Rh5B4 [P63/mmc], at 20 GPa / DFT (r2SCAN) / atomic volume 10.1 Å3/atom [experiment: Rh5B4 (P63/mmc) at ambient pressure: volume = 10.72 Å³/atom (diffraction)]
NaLaHf2O6 [I-42m], -2% biaxial strain in the (110) plane / DFT-PBE / atomic volume 13.1 Å3/atom